formula, space group, system, experiment, functional, remark, result
HfN6Zr5, P-6m2, -, -, AM05, -, DOS near EF (about ±0.4 eV) 0.272 states/eV per atom
titanium dioxide, P3_221, with the lattice vectors of SnO2, "unstrained TiO2 (rutile, P42/mnm): static permittivity 96 (293 K, 1 kHz to 100 MHz)", PBEsol, -, low-frequency dielectric constant 9
CGeSi2, I-42d, (001)-plane biaxial strain: +2%, -, GFN1-xTB (tight binding), -, E(ε) − E(0) 7.000 meV/atom; mean biaxial stress (tension positive) 3.418 GPa
Cd2Ge2Y, P-3m1, with the lattice vectors of YAl2Ge2, -, PBE, -, DOS near EF (about ±0.2 eV) 0.323 states/eV per atom; intraband plasma frequency ωp (isotropic average) 5.300 eV; basal-plane Drude plasma energy ħω_p 5.054 eV; Drude plasma frequency for light polarized along c 5.761 eV; mean ρ0 × λ over crystal directions 15.48 10⁻¹⁶ Ω m²; in-plane ρλ product 16.42 10⁻¹⁶ Ω m²
hexagonal FeTe, P63/mmc, -, volume 17.67 Å³/atom (diffraction), r2SCAN, doubtful, atomic volume 17 Å3/atom
CoF4Fe, Cmmm, -1.6% [010] uniaxial strain, -, PBE, -, maximum local spin moment 3.623 μB
Ge3PdPt3Si, Pm, (010)-plane biaxial strain: +1.6%, -, PBEsol, -, longest Pd bond length in the first coordination shell 3.051 Å; (010) out-of-plane strain -1.949 %
ordered Ga0.5In0.5As0.5Sb0.5, Pmm2, -, -, PBEsol, -, formation energy -0.1 eV atom⁻¹